First-principles data

[DFT (PBE)] ZrTiC2 [R-3m, rhombohedral]: density of states within about 0.2 eV of the Fermi energy = 0.155 states/eV per atom, average v_F = 5.491 10⁵ m/s
[DFT (PBEsol)] HfZrN2 [P-6m2, hexagonal], (11-20)-oriented surface, thickness t = 7.9 Å: density of states within about 0.2 eV of the Fermi energy = 0.541 states/eV per atom
[DFT-LDA] Ti2CN [Cmmm], (010) surface, 17.0 Å film: density of states within about 0.2 eV of the Fermi energy = 0.291 states/eV per atom
[DFT-LDA] hcp Ag [P63/mmc], (0001) surface, 4.7 Å film: density of states within about 0.2 eV of the Fermi energy = 0.292 states/eV per atom
[DFT (PBE)] ZrTiGe2Si2 [C2, monoclinic], (100)-oriented surface, thickness t = 6.6 Å: density of states within about 0.2 eV of the Fermi energy = 0.565 states/eV per atom
[RPBE] CuO (cupric oxide) [P4_2/mmc, tetragonal], (101)-oriented surface, thickness t = 7.7 Å: density of states within about 0.2 eV of the Fermi energy = 0.722 states/eV per atom
[DFT (PBE)] Co2Al5 [C2/m, monoclinic]: density of states within about 0.2 eV of the Fermi energy = 0.407 states/eV per atom
[DFT-LDA] As (arsenic) [Cmce, orthorhombic], freestanding sheet, 3-layer stack: density of states within about 0.2 eV of the Fermi energy = 0.066 states/eV per atom
[WC] Cs4PF [Pmn2_1, orthorhombic], (100)-oriented surface, thickness t = 11.4 Å: density of states within about 0.2 eV of the Fermi energy = 0.179 states/eV per atom
[r2SCAN+D3(BJ)] TaSSe [P2_1/m, monoclinic], freestanding sheet, 5-layer stack: density of states within about 0.2 eV of the Fermi energy = 0.453 states/eV per atom
[rev-vdW-DF2] CrMnP2S6 [C2]: density of states within about 0.2 eV of the Fermi energy = 0.222 states/eV per atom, degree of spin polarisation around E_F = -91.88 %, largest atomic spin magnetic moment = 3.936 Bohr magnetons
[r2SCAN meta-GGA] V2NbTa2C5 [Immm, orthorhombic], (001)-oriented surface, thickness t = 15.3 Å: density of states within about 0.2 eV of the Fermi energy = 0.510 states/eV per atom
[r2SCAN meta-GGA] MnP-type CrP [Pnma]: density of states within about 0.2 eV of the Fermi energy = 0.734 states/eV per atom
[WC] fct iron platinum, (110)-oriented surface, thickness t = 7.6 Å: density of states within about 0.2 eV of the Fermi energy = 1.115 states/eV per atom, degree of spin polarisation around E_F = -49.71 %, largest atomic spin magnetic moment = 3.087 Bohr magnetons
[DFT (PBEsol)] OsCoSb4 [P2/m, monoclinic], (110)-oriented surface, thickness t = 5.6 Å: density of states within about 0.2 eV of the Fermi energy = 0.369 states/eV per atom
[r2SCAN meta-GGA] LaNiBN [P4/nmm, tetragonal], (001)-oriented surface, thickness t = 14.9 Å: density of states within about 0.2 eV of the Fermi energy = 0.528 states/eV per atom
[r2SCAN meta-GGA] Ru2FeSn [Fm-3m]: density of states within about 0.2 eV of the Fermi energy = 0.493 states/eV per atom, average v_F = 4.478 10⁵ m/s, degree of spin polarisation around E_F = 18.91 %, largest atomic spin magnetic moment = 3.294 Bohr magnetons; vs measured: ordered moment = 3.16 μB (for Fe, at 15 K, by neutron diffraction, on a powder)
[DFT (PBEsol)] Pd2Ni3 [C2/m, monoclinic], (100)-oriented surface, thickness t = 7.3 Å: density of states within about 0.2 eV of the Fermi energy = 1.684 states/eV per atom, degree of spin polarisation around E_F = -79.19 %, largest atomic spin magnetic moment = 0.828 Bohr magnetons
[PBE+D3(BJ)] Hf3SnSe8 [P-3m1], sheet, 2 layers: density of states within about 0.2 eV of the Fermi energy = 0.130 states/eV per atom
[DFT (PBEsol)] NaTl-type LiCd [Fd-3m, cubic], (111)-oriented surface, thickness t = 3.9 Å: density of states within about 0.2 eV of the Fermi energy = 0.527 states/eV per atom
[DFT (PBEsol)] AgCuAl3 [P3m1], (11-20) surface, 4.2 Å film (remark: doubtful): density of states within about 0.2 eV of the Fermi energy = 0.356 states/eV per atom
[RPBE] trigonal barium disilicide, (11-20)-oriented surface, thickness t = 6.1 Å: density of states within about 0.2 eV of the Fermi energy = 0.578 states/eV per atom
[DFT-LDA] NiAl (nickel monoaluminide) [R-3m, rhombohedral], (11-20)-oriented surface, thickness t = 5.5 Å (remark: doubtful): density of states within about 0.2 eV of the Fermi energy = 0.575 states/eV per atom
[DFT (PBEsol)] BaZrGe2 [Pmn2_1, orthorhombic], (100)-oriented surface, thickness t = 7.8 Å: density of states within about 0.2 eV of the Fermi energy = 0.484 states/eV per atom
[DFT (PBE)] ScHf4N5 [I4/m, tetragonal], (001)-oriented surface, thickness t = 6.8 Å: density of states within about 0.2 eV of the Fermi energy = 0.317 states/eV per atom
[r2SCAN+SOC] HfVB2 [Pmn2_1, orthorhombic]: density of states within about 0.2 eV of the Fermi energy = 0.397 states/eV per atom
[DFT (PBEsol)] NbMn [Cmmm], (010) surface, 11.1 Å film: density of states within about 0.2 eV of the Fermi energy = 1.096 states/eV per atom, degree of spin polarisation around E_F = 14.89 %, largest atomic spin magnetic moment = 1.551 Bohr magnetons
[DFT (PBEsol)] L12 La3In [Pm-3m, cubic], (111)-oriented surface, thickness t = 14.7 Å: density of states within about 0.2 eV of the Fermi energy = 1.350 states/eV per atom
[DFT (PBEsol)] ScVGe2Si2 [Amm2, orthorhombic], (010)-oriented surface, thickness t = 3.6 Å: density of states within about 0.2 eV of the Fermi energy = 0.882 states/eV per atom
[DFT-LDA] RuO2 (ruthenium dioxide) [P4_2/mnm, tetragonal]: density of states within about 0.2 eV of the Fermi energy = 0.576 states/eV per atom
[RPBE] L10 AuCu [P4/mmm], (110) surface, 8.0 Å film (remark: doubtful): density of states within about 0.2 eV of the Fermi energy = 0.284 states/eV per atom
[rev-vdW-DF2] FeSe (iron selenide) [P4/nmm, tetragonal] (remark: doubtful): density of states within about 0.2 eV of the Fermi energy = 0.752 states/eV per atom, average v_F = 2.487 10⁵ m/s